LDA (VWN) run on TaNb3C2N2 (P-6m2, #187) finished: density of states within about 0.2 eV of the Fermi energy = 0.415 states/eV per atom
B1WC run on Na2CuAs (Cmcm, #63) finished: mean atomic volume = 20.7 Å3/atom
PET-OMat-S (machine-learned potential) run on ZrNi2Ag3 (P6/mmm, #191) finished: mean atomic volume = 16.9 Å3/atom
DFT-r2SCAN run on V3Ru (Pm-3n, #223) finished: bulk resistivity at room temperature = 30.0 μΩ-cm
DFT-HSE06 run on FrTl2NbSe2S2 (Fmm2) (remark: doubtful: it includes the strain energy of another functional's geometry) finished: alloy formation enthalpy from the I-42m parent compounds FrTl2NbS4 and FrTl2NbSe4 = -12.93 meV/atom
DFT-r2SCAN run on TlCdBiCl6 (P312, #149) finished: mean atomic volume = 32.3 Å3/atom
DFT-HSE06 run on TiAgZnAl (F-43m, #216) finished: mean atomic volume = 15.9 Å3/atom
DFT-r2SCAN run on CdO (Fm-3m, #225), on the lattice of CaO finished: density of states within about 0.2 eV of the Fermi energy = 0.076 states/eV per atom
TPSSh run on Sc5InN6 (Pmmm, #47) finished: theoretical band gap = 1.12 eV
DFT-PBEsol run on Cd2HgZnS3Se (Pm, #6) finished: bulk modulus B = 61 GPa
PET-OMat-S (machine-learned potential) run on MgCd4Te2Se3 (P1, #1) finished: mean atomic volume = 31.8 Å3/atom
DFT-HSE06 run on TaNbCu3Ti3 (P4mm) finished: mean atomic volume = 15.4 Å3/atom
SevenNet-0 (machine-learned potential) run on LaAuAs (P3m1, #156) (remark: doubtful) finished: minimum optical phonon frequency ω_min at the Γ point (imaginary modes negative) = 36.56 1/cm
DFT-HSE06 run on KLi2Bi (Pmmn, #59) finished: largest normal-mode wavenumber at the simulation cell's Brillouin-zone center = 380.2 1/cm
GAM run on NiPtAl2 (P4/mmm), -1.6% uniaxial strain along [001] finished: minimum optical phonon frequency ω_min at the Γ point (imaginary modes negative) = 111.3 1/cm
HISS run on TlIn3H4Se4 (P1) finished: theoretical Eg (direct) = 2.113 eV
evGW0@r2SCAN run on KRbGeAs2 (Ima2, #46) finished: theoretical band gap = 2.00 eV
DFT-r2SCAN run on RbKIn2PbSn (Imm2, #44) finished: ΔHf = -0.31 eV per atom
DFT-HSE06 run on rhombohedral BiFeO3, -1% biaxial strain in the (10-10) plane finished: theoretical band gap = 3.48 eV
vdW-DF3-opt2 run on HfNb3S6Te2 (P3m1, #156) finished: density of states within about 0.4 eV of the Fermi energy = 0.653 states/eV per atom
GW (G₀W₀@r2SCAN) run on scheelite-type ScVO4, +1.5% biaxial strain in the (001) plane, other dimensions held finished: theoretical band gap = 4.04 eV [experimental value: unstrained ScVO4 (I41/amd): optical gap 3.49 eV (77 K, lowest band of the luminescence excitation spectrum)]
DFT-PBEsol run on Fe3S4 (Fd-3m), at 5 GPa (remark: doubtful) finished: mean atomic volume = 13.6 Å3/atom [experimental value: Fe3S4 (R-3m) at ambient pressure: volume 17.13 Å³/atom (diffraction)]
DFT (LDA) run on Ti2Ni5Pd (I4/mmm, #139) finished: density of states within about 0.4 eV of the Fermi energy = 0.893 states/eV per atom
DFT-r2SCAN run on CsKPb2O3 (C2, #5) finished: mean atomic volume = 24.7 Å3/atom